formula; symmetry; case; theory; remark; result; lab value
calcium palladium fluoride (CaPdF6); R-3m, #166; -; HSE06; -; theoretical Eg (direct) 4.30 eV; -
NaScSeTe; P3m1, #156; -; r2SCAN; -; "volumetric mass density 4.38 g/cm3; energy above the convex hull of competing phases 26 meV per atom; cohesive energy 4.08 eV/atom"; -
Cs2PbHgF6; Fm-3m; -; r2SCAN; -; high-frequency dielectric constant ε∞ (r2SCAN) 2.97; -
OTeTh; R-3m, #166; -; r²SCAN+rVV10; -; cell volume per atom 25.6 Å3/atom; OTeTh (P4/nmm): volume = 21.47 Å³/atom (diffraction)
rock-salt EuTe; -; -; PBEsol; -; f-electron excitation energy to the unoccupied bands in the Hubbard-I approximation 1.8 eV; -
potassium beryllium phosphide (K4BeP2); R-3m, #166; -; HSE06; -; ΔHf -0.43 eV/atom; -
beta-Ge3N4; P63/m, #176; -; r2SCAN; -; high-frequency dielectric constant ε∞ (r2SCAN) 4.77; -
Co-Ni compound CoNi; Pnma, #62; -; PBE; -; ΔHf -0.01 eV/atom; -
Li7Cr2Mn4P6; P1; -; r2SCAN; -; cell volume per atom 15.5 Å3/atom; -
silver magnesium scandium sulfide (AgMgScS3); Imm2, #44; -; r²SCAN+rVV10; -; incompressibility 82 GPa; -
cesium lanthanum lutetium oxide (Cs2LaLuO4); C2/m, #12; -; r2SCAN; -; "volumetric mass density 6.86 g/cm3; energy above the convex hull of competing phases 21 meV per atom; cohesive energy 5.42 eV/atom"; -
ScCrB3; Cmcm; -; r2SCAN; -; "largest local moment 2.36 μB; μ_0M_s 0.00 T; magnitude of the spin polarisation of the Fermi-level density of states 0.0 %; ferromagnetic stabilization energy relative to the lowest competing magnetic order -141 meV per magnetic atom"; -
scandium zirconium sulfide (Sc2ZrS5); C2/m, #12; -; r2SCAN; -; total magnetic moment per atom 0.00 μB per atom; -
copper tantalum oxide (CuTaO3); R-3c, #167; -; r2SCAN; -; total magnetic moment per atom 0.00 μB per atom; -
potassium oxide (KO2); Immm, #71; -; r²SCAN+rVV10; -; cell volume per atom 16.3 Å3/atom; KO2 (I4/mmm): volume = 18.16 Å³/atom (diffraction)
palladium vanadium fluoride (PdVF6); P-1, #2; -; r²SCAN+U; -; "volumetric mass density 4.37 g/cm3; energy above the convex hull of competing phases -22 meV per atom"; -
holmium indium nitride (Ho3InN); Pm-3m, #221; -; r2SCAN; 4f levels left out; theoretical band-gap energy 0.00 eV; -
potassium sulfide (K2S); Fm-3m, #225; -; PBE; -; cell volume per atom 34.6 Å3/atom; volume = 33.65 Å³/atom (diffraction)
BO4SiTl; R-3, #148; -; PBE; -; ΔHf -2.23 eV/atom; -
O6Rb2SnTe; P-31c, #163; -; r2SCAN; -; ΔHf -1.64 eV/atom; -
YMgAl; P-62m; -; PBE; -; theoretical band-gap energy 0.00 eV; -
AlCuSe4Si; I-4, #82; -; HSE06; -; ΔHf -0.67 eV/atom; -
lithium calcium europium fluoride (Li2CaEu2F8); I4/mmm, #139; -; r2SCAN; -; ΔHf -3.76 eV/atom; -
LiNiFeF6; Cm; -; PBE; -; total magnetic moment per atom 0.33 μB per atom; -
barium copper selenide (BaCuSe2); I4/mmm, #139; -; r2SCAN; -; cell volume per atom 25.8 Å3/atom; -
ordered VBr0.5Cl1.5; R-3m, #166; -; r2SCAN; -; "volumetric mass density 3.47 g/cm3; energy above the convex hull of competing phases 5 meV per atom; cohesive energy 4.04 eV/atom"; -
rubidium sodium osmium oxide (Rb2NaOsO6); Fmm2, #42; -; r²SCANh; -; "theoretical Eg (direct) 2.48 eV; volumetric mass density 5.19 g/cm3"; -
MnNaO7P2; C2, #5; -; r²SCAN+U; -; "largest local moment 3.41 μB; μ_0M_s 0.00 T; ferromagnetic stabilization energy relative to the lowest competing magnetic order -2 meV per magnetic atom"; -
rubidium nickel fluoride (Rb3NiF5); P4/mmm, #123; transition: Néel; r²SCAN+U fit to orders, Monte Carlo; -; Néel temperature from energy mapping 72 K; -
GeTe; P213; -; HSEsol; -; cell volume per atom 26.0 Å3/atom; GeTe (Fm-3m): volume = 26.81 Å³/atom (diffraction)
thallium vanadium molybdenum sulfide (TlVMo3S8); R-3m, #166; -; r²SCAN+rVV10; -; "shear modulus of elasticity 26 GPa; Young's modulus of elasticity 66 GPa"; -
bismuth zinc fluoride (BiZnF6); R-3, #148; -; r2SCAN; -; ΔHf -2.32 eV/atom; -